[revPBE] InAl2As3 (space group I-4m2, #119), (100) slab, 8.2 Å slab: electron affinity (EA) = 3.86 eV
[r2SCAN+rVV10] Hf2Sn2S3Se5 (space group Cm), sheet, 1 layer: electron effective mass = 0.64 m₀
[optB88-vdW] ZrTiN2 (space group R-3m, #166), (11-20) slab, 4.7 Å slab (remark: doubtful): DOS within ~0.2 eV of E_F = 0.573 states/eV per atom
[DFT (PBEsol)] K2S3 (space group Cmc2_1, #36), (100) slab, 3.6 Å slab: average nearest-neighbor distance = 2.442 Å, film thickness (nucleus to nucleus) = 3.315 Å, closest atom–atom distance = 2.068 Å
[PBE+D3(BJ)] Ba2AgSb (space group Fm-3m, #225), (110) slab, 5.9 Å slab: valence band maximum below the vacuum level = 2.06 eV
[PBE0] NaLiTa2O6 (space group Cmmm, #65) (remark: doubtful: the step to a band edge, which was taken from another method's bands, may not hold here): computed band-gap energy = 4.55 eV
[DFT (PBE)] NbW2 (space group I4/mmm), (100) surface, 6.4 Å film: work function Φ = 4.24 eV
[DFT (PBEsol)] IrPd (space group P4/mmm): out-of-plane (c-axis) ρλ product = 4.694 10⁻¹⁶ Ω m², mixing enthalpy (reference states: Pd and Ir, both in space group Fm-3m) = 170.9 meV per atom
[r2SCAN+D3(BJ)] TiSn2S3Se3 (space group P3m1, #156), bismuth substitutional on tin (Bi_Sn) (next to 3 S and 3 Se), 12.5% Bi doping: cell length a = 3.672 Å, unit cell dimension c = 18.10 Å, mean dopant–neighbour distance over the 6 closest atoms = 2.739 Å, change in average atomic volume = 1.087 %
[DFT (PBEsol)] FePt2Ni3 (space group P4/mmm), Ag substituting for Pt, 12.5% Ag: DOS within ~0.4 eV of E_F = 1.228 states/eV per atom, spin polarization around the Fermi energy = -41.57 %, total magnetic moment per cell = 19.95 μB, largest atomic spin magnetic moment = 2.727 μB
[DFT-LDA] GeSi2 (space group C2/m, #12), biaxially strained by -3% in the (001) plane ({311} in cubic notation): computed width of the largest electronic gap close to E_F = 0.271 eV, computed ε(lowest unoccupied) − ε(highest occupied) = 0.271 eV
[revPBE] Pd4Si3Ge (space group R3) (remark: doubtful: the average over energy may be far from the value at the Fermi level itself, and can even change the other way): DOS within ~0.4 eV of E_F = 0.375 states/eV per atom
[DFT (PBE)] Ag, (001)-oriented film, with a thickness of about 10 Å: work function Φ = 4.20 eV
[DFT (PBE)] Sr5Ca3 (space group I4/mmm, #139), zirconium substitutional on calcium (Zr_Ca) (next to 2 Ca and 10 Sr), sublattice concentration 1/12: DOS within ~0.4 eV of E_F = 1.384 states/eV per atom
[r2SCAN meta-GGA] KBe2BO3F2 (space group R32, #155): cell length a = 4.425 Å, unit cell dimension c = 18.54 Å; vs experimental value: a = 4.427, c = 18.744 Å
[DFT (PBE)] diamond-cubic Ge (space group Fd-3m), C substituting for Ge, 1 in 32: cell length a = 5.693 Å, mean dopant–neighbour distance over the 4 closest atoms = 2.112 Å, change in average atomic volume = -3.830 %
[DFT (PBE)] InGaN2 (space group R3m, #160), (11-20) slab, 10.2 Å slab: γ_surf = 1.22 J/m^2
[HSE06 hybrid DFT] Zn2SO (space group P4/mmm, #123), (110) slab, 9.5 Å slab: valence band maximum below the vacuum level = 6.21 eV
[SevenNet-0 (machine-learned potential)] NaLiMgC2O6 (space group R3, #146): Hill shear modulus = 26.30 GPa, E_VRH = 63.82 GPa, maximum zone-centre vibrational frequency of the computational cell = 1390 1/cm, isotropic Poisson ratio (VRH) = 0.213, polycrystalline longitudinal sound velocity = 5.394 km s⁻¹, isotropic aggregate V_S = 3.256 km s⁻¹
[DFT-LDA] FeCoNi (space group Imm2), (010) surface, 8.7 Å film: spin polarization around the Fermi energy = -48.84 %, largest atomic spin magnetic moment = 2.667 μB
[PET-OMAD-S (machine-learned potential)] GeSi5 (space group P3m1, #156): volume per atom = 20.4 A^3/atom
[PET-MAD-S 1.6 (machine-learned potential)] YInSc4N6 (space group Cmmm, #65): isotropic aggregate V_S = 5.063 km s⁻¹, elastic Debye temperature θ_D = 723.8 K
[DFT (PBEsol)] Sn3SiO8 (space group P2): electron effective mass = 0.21 m₀
[HSE06@PBE] Ge2SSe (space group Pmc2_1, #26), ultrathin sheet, 1L: valence band maximum below the vacuum level = 4.90 eV; vs experimental value: Ge2SSe (alloy, Pnma): ionisation energy 5.6 eV (XPS)